Simulation summary

| Formula | Symmetry | Case | Method | Remark | Result | experimental value |
|---|---|---|---|---|---|---|
| fluorite-type purple plague | - | - | revPBE | - | calculated energy gap 0.00 eV | band gap 0 eV (a metal, no gap) |
| Ca₃Cd₈ | #229 | lattice fixed to that of Ca₃Au₈ | r²SCAN | - | mean nearest-neighbor separation 2.933 angstrom; mean first-shell distance at the Cd site 3.039 angstrom | - |
| Ti2ZrMoC4 | C2/m | -0.5% biaxial strain in the (001) plane | PBE | - | volume 10.8 Å³/atom | - |
| Pt₁₀Zn₃Sn₃ | #38 | (100)-plane biaxial strain: -2.4% | PBEsol | doubtful: the average over energy may be far from the value at the Fermi level itself, and can even change the other way | density of electronic states g(E) within roughly 0.4 eV on either side of the Fermi level 0.314 states/eV per atom | - |
| W5Mo2 | C2/m | - | PBE | - | density of electronic states g(E) within roughly 0.2 eV on either side of the Fermi level 0.509 states/eV per atom | - |
| InB7P8 | Imm2 | - | PBE+D3(BJ) | - | density of electronic states g(E) within roughly 0.4 eV on either side of the Fermi level 0.061 states/eV per atom | - |
| GeSi4 | R3m | - | GFN1-xTB (tight binding) | - | electron effective mass 0.35 m_e | - |
| LaH₂F | #123 | - | revTPSS | - | electron effective mass 0.95 m_e | - |
| BiSmCuO₄ | #107 | - | PBE | - | magnetization M 0.69 μB per atom | - |
| Fe13Mn3 | P4/mmm | - | PBEsol | - | magnetization M 1.88 μB per atom | - |
| Zr₂SnTiO₈ | #121 | - | r²SCAN | without LO-TO splitting | highest Γ-point phonon frequency 731 1/cm | - |
| IrO2 | Pa-3 | - | MACE-MPA-0 (machine-learned potential) | - | Hill shear modulus 120.1 GPa; Young's modulus E in the Hill approximation 312.6 GPa; elastic tensor component C11 406.1 GPa; elastic tensor component C12 190.1 GPa; elastic tensor component C44 129.0 GPa; Poisson's ratio ν_H in the Hill approximation 0.301 | - |
| MoSeTe | - | freestanding sheet | r²SCAN | doubtful | ionization energy 4.83 eV | - |
| ordered In₂S₁.₅Se₁.₅ | #10 | biaxially strained by +3% in the (001) plane, cell otherwise fixed | HSE06+D3(BJ)-ATM | - | calculated energy gap 0.92 eV | - |
| rock-salt sodium chloride | #225 | - | PET-OMat-S (machine-learned potential) | - | volume 23.1 Å³/atom | volume 22.43 Å³/atom (298 K, diffraction) |
| Sn₂PbSi | #160 | - | r2SCAN+rVV10 | - | density of electronic states g(E) within roughly 0.2 eV on either side of the Fermi level 0.087 states/eV per atom | - |